Calculated properties

We ran GFN1-xTB (tight binding) on GeBi4Te7 [P-3m1, #164] and found that its volume per atom is 28.9 A^3/atom.
When Pb4SeTe3 [R-3m, #166] is calculated with PET-MAD-S 1.6 (machine-learned potential), the volume per atom is 33.7 A^3/atom.
We ran PET-OMat-S (machine-learned potential) on iron (Fe) [Fd-3m, #227] and found that its volume per atom is 12.0 A^3/atom. Experimentally, Fe (Im-3m) has a volume of 11.64 Å³/atom (10 K, diffraction).
When SnP3 [R-3m] (+4.5% uniaxial strain along [0001]) is calculated with PBEsol, the volume per atom is 20.7 A^3/atom. When unstrained SnP3 (R-3m) is measured, the volume is 20.65 Å³/atom (diffraction).
We ran PBE+D3(BJ) on VAsO5 [P-1] and found that its volume per atom is 15.0 A^3/atom. Measurements on VAsO5 (P21/c) find a volume of 11.92 Å³/atom (298 K, diffraction).
We ran PET-OMat-S (machine-learned potential) on scandium aluminate perovskite (biaxially strained by +1.5% in the (010) plane) and found that its volume per atom is 9.7 A^3/atom. Measurements on unstrained ScAlO3 (Pnma) find a volume of 9.30 Å³/atom (293 K, diffraction).
When Al2PAs [R3m, #160] is calculated with SevenNet-0+D3(BJ) (machine-learned potential), the volume per atom is 21.5 A^3/atom.
We ran PBEsol on Sr2ZrTiO6 [Fm-3m, #225] and found that its volume per atom is 12.9 A^3/atom.